Crystal & Symmetry & Case & Method & Remark & Result & lab value \\
\hline
C$_{20}$H$_{20}$F$_{6}$O$_{4}$PS$_{12}$ & #2 & uniaxial strain ε = -0.75% along [010] & HSE06+D3(BJ) & - & electronic density of states near the Fermi level (within about 0.4 eV) 0.059 states/eV per atom & - \\
Sr$_{3}$As$_{2}$ (strontium arsenide) & #167 & - & PET-OMat-S (machine-learned potential) & - & Hill-averaged shear modulus G$_{H}$ 14.33 GPa; Hill-averaged Young's modulus 37.14 GPa; relative total energy (P$\bar{3}$m1 phase taken as zero) 6.13 meV per atom; Poisson's ratio (Hill) 0.296; polycrystalline longitudinal sound velocity 3.688 km/s; aggregate shear-wave velocity V$_{S}$ 1.986 km/s & - \\
In$_{3}$Al$_{4}$As$_{4}$Bi$_{3}$ & #160 & - & r²SCAN & - & average volume per atom 29.1 Å³/atom & - \\
ordered LaCo$_{2}$Mg$_{0.5}$Zn$_{0.5}$ & #38 & - & HISS & doubtful: it relaxed to a cell whose proportions differ from the given one's by over 8% & electronic density of states near the Fermi level (within about 0.2 eV) 0.496 states/eV per atom; spin polarization P close to the Fermi level -5.00 %; maximum local spin moment 2.018 Bohr magnetons & - \\
SiBr$_{4}$ (silicon tetrabromide) & #217 & - & rev-vdW-DF2 & doubtful: two programs disagree under rev-vdW-DF2 & average volume per atom 39.1 Å³/atom & SiBr4 (P21/c): volume = 33.91 Å³/atom (147 K, diffraction) \\
TlAg$_{2}$AuS$_{2}$ & #15 & - & PBEsol & - & heat of formation -0.10 eV/atom & - \\
TiWMn & #107 & (110) in-plane biaxial strain of +2%, no out-of-plane cell relaxation & LDA & - & electronic density of states near the Fermi level (within about 0.2 eV) 0.464 states/eV per atom; ⟨v$_{F}$⟩ 4.907 10⁵ m/s & - \\
CsCl-type CoSi & Pm-3m & +0.8% uniaxial strain along [001] & r²SCAN & - & ⟨v$_{F}$⟩ 2.590 10⁵ m/s; spin polarization P close to the Fermi level -64.54 %; maximum local spin moment 0.942 Bohr magnetons; strain energy E$_{s}$ 0.513 meV per atom; stress along the uniaxial loading direction (positive for tension) 1.879 GPa & - \\
BaMgSeSO$_{8}$ & #146 & - & MS0 & - & calculated lowest direct bandgap 5.229 eV & - \\
UMn$_{2}$Ge$_{2}$ & #139 & - & PBEsol & - & heat of formation -0.15 eV/atom & - \\
CoC$_{4}$N$_{2}$H$_{4}$Br$_{2}$ & #65 & - & LDA & - & magnetic moment 0.07 μB/atom & - \\
Ni4B3 & Pnma & at 3 GPa & SCAN & - & electronic density of states near the Fermi level (within about 0.4 eV) 0.323 states/eV per atom & - \\